Q: What does r²SCAN give for Sc10S13F (No. 6) (nonmagnetic calculation)?
A: The atomic volume is 18.9 Å^3/atom.

Q: What does r²SCAN give for KSrNb2O6 (No. 123)?
A: The formation energy from the elements is -2.98 eV atom⁻¹.

Q: What does learned potential, on a structure that it relaxed and DFT didn't give for the (11-20) facet of Zr2SbP (No. 194) (slab: large)?
A: The OH adsorption energy from a machine learning potential (structure relaxed with that potential, not DFT) is -2.357 eV.

Task: estimate the HSE result for SrAl2O4 (No. 62).
Answer: computed band-gap energy 6.25 eV
When SrAl2O4 (P21) is measured, the optical gap is 6.5 eV (onset of fundamental absorption in VUV spectra).